Calculations on MgZn5S2Se3Te (space group Pm) with MACE-MPA-0 (machine-learned potential) yield a mean atomic volume of 24 Å^3/atom.

Calculations on VNbS4 (space group Cmmm) with PET-OMat-S (machine-learned potential) yield a mean atomic volume of 19 Å^3/atom.

Calculations on ScAgP2S6 (space group P-31c) with r2SCAN+D3(BJ) yield a mean atomic volume of 21 Å^3/atom. In experiments on ScAgP2S6 (P-31c), the volume is 21.28 Å³/atom (diffraction).

With PET-OMat-S (machine-learned potential), we obtain for ZnHfSb2 (space group R3m) a mean atomic volume of 32 Å^3/atom.